First-principles data

MACE-MPA-0 (machine-learned potential) predicts that the rubidium scandium gallium fluoride RbScGaF₇ (Amm2) (-1.2% strain applied along the [001] axis) has an energy relative to the unstrained cell of 0.526 meV/atom and a uniaxial stress, positive in tension of -1.011 GPa.
HSE06 gives ClIPSbSr₄ (P1) a calculated band gap of 1.66 eV.
r2SCAN gives NaRhF6 (R-3) a lattice constant c of 14.66 Å, a mean distance to the nearest neighbour of 1.921 Å, a shortest distance from Na to its first shell of neighbours of 2.266 Å and a longest distance from Na to its first shell of neighbours of 2.266 Å. Experimentally, it has a = 5.24, c = 14.62 Å (powder XRD).
MS2 gives WMoO6 (R3m) (-1.5% biaxial strain in the (0001) plane, other dimensions held) (remark: doubtful) a hole mass (harmonic mean over directions) of 1.637 m_e.